{"formula": "Ca₃Fe₂O₅", "sg": "Immm", "xc": "r²SCAN", "largest local magnetic moment (spin contribution) [μB]": 3.530}
{"formula": "Sr₂SnTiO₆", "sg": "P4/mmm", "xc": "revTPSS", "theoretical minimum direct band gap [eV]": 2.412}
{"formula": "aluminum antimonide", "case": "under 3 GPa", "xc": "PET-OMat-S (machine-learned potential)", "remark": "without LO-TO splitting", "maximum zone-center phonon frequency (no LO-TO splitting) [cm-1]": 324, "observed": "AlSb (F-43m) at ambient pressure: highest zone-centre phonon = 319 cm⁻¹ (infrared reststrahlen reflectivity)"}
{"formula": "PtRu₃SiGe₃", "sg": "Pm", "xc": "SevenNet-l3i5 (machine-learned potential)", "lowest ω_opt(Γ) (< 0 if imaginary) [cm-1]": 73.79}
{"formula": "GeF2", "sg": "P212121", "case": "+3% uniaxial strain along [001]", "xc": "rev-vdW-DF2", "effective mass of electrons [m₀]": 1.18}
{"formula": "Cd₃ZnS₃Se", "sg": "R3m", "xc": "GGA-PBEsol", "mean atomic volume [Å³ per atom]": 24}
{"formula": "CaZnFe₄O₈", "sg": "R3m", "xc": "PET-OMat-S (machine-learned potential)", "mean atomic volume [Å³ per atom]": 12}
{"formula": "GeSi₃C₄", "sg": "P3m1", "case": "under biaxial strain of -1.5% in the (0001) plane, other dimensions fixed", "xc": "GGA-PBEsol", "strain energy [meV/atom]": 9.374, "average of the two in-plane principal stresses (tension taken as positive) [GPa]": -9.362}